Calculated properties

LaYNi4Ga2 intermetallic (P-6m2, hexagonal), biaxially strained by +1.2% in the (0001) plane | DFT-r2SCAN | ε⊥ (normal to the (0001) plane): -1.398 %
C13H10N4Te5 (C2, monoclinic) | HSE06+D3(BJ) (remark: doubtful) | CBM effective mass: 3.59 m_e
orthorhombic CV2, uniaxial [100] strain of -2% | DFT-r2SCAN | lattice parameter a: 4.424 Å | unit cell dimension b: 5.791 Å | c: 5.023 Å | mass density: 5.878 g/cm3 | mean nearest-neighbour (NN) spacing: 2.002 Å | shortest V–neighbor distance in the first coordination shell: 2.002 Å; vs experiment: CV2 (Pbcn): a = 4.567, b = 5.744, c = 5.026 Å (diffraction, on the paper's own axes); unstrained CV2 (Fe2N type, P63/mmc): density = 5750 kg/m³
CO2 (carbon dioxide) (R-3c, rhombohedral), at p = 1 GPa | HSE06+D3 | volume: 13.7 Å³/atom; vs experiment: CO2 (Pa-3) at ambient pressure: volume = 14.82 Å³/atom (150 K, diffraction)
CBr2Se4 (Pna21, orthorhombic) | r2SCAN+D3(BJ) (remark: without LO-TO splitting) | maximum zone-center phonon frequency (no LO-TO splitting): 898 cm^-1
neptunium nickel germanide (NpNi2Ge2) (P4/mmm, tetragonal), +1.5% strain along [001], no Poisson relaxation | DFT-HSE06 (remark: doubtful: the result may owe much to the strain of another method's geometry) | near-Fermi-level density of states (DOS, window half-width ≈ 0.4 eV): 0.660 states/eV per atom
titanium telluride (Ti5Te4) (I4/m, tetragonal), +1.6% biaxial strain in (100), no Poisson relaxation | DFT-PBEsol | near-Fermi-level density of states (DOS, window half-width ≈ 0.2 eV): 0.771 states/eV per atom | E_strain: 4.840 meV per atom | mean biaxial stress (tension positive): 2.493 GPa
Sb (antimony) (P63/mmc, hexagonal) | DFT (LDA) | volume: 26.6 Å³/atom; vs experiment: volume = 25.11 Å³/atom (diffraction)
Hf4ZrRh (P4/mmm) | DFT-PBEsol | E_f: -0.29 eV per atom
Y2SiGe (Amm2, orthorhombic) | DFT-r2SCAN | near-Fermi-level density of states (DOS, window half-width ≈ 0.2 eV): 0.448 states/eV per atom | ⟨vF⟩: 4.934 10⁵ m/s | VRH shear modulus G: 64.39 GPa | modulus of elasticity (Hill average): 155.8 GPa | Poisson's ratio νH in the Hill approximation: 0.209 | longitudinal acoustic velocity (polycrystalline average): 5.797 km s⁻¹
AlB3N3P (P-6m2) | r2SCAN+rVV10 | mass density: 1.970 g/cm3 | mean nearest-neighbour (NN) spacing: 1.775 Å | lattice parameter a: 3.074 Å | c: 13.64 Å | average distance from the P site to its 3 nearest neighbors: 1.775 Å
EuNiGa6 intermetallic (P4/mmm, tetragonal) | optPBE-vdW | near-Fermi-level density of states (DOS, window half-width ≈ 0.2 eV): 0.459 states/eV per atom | highest spin moment of any atom: 6.544 μB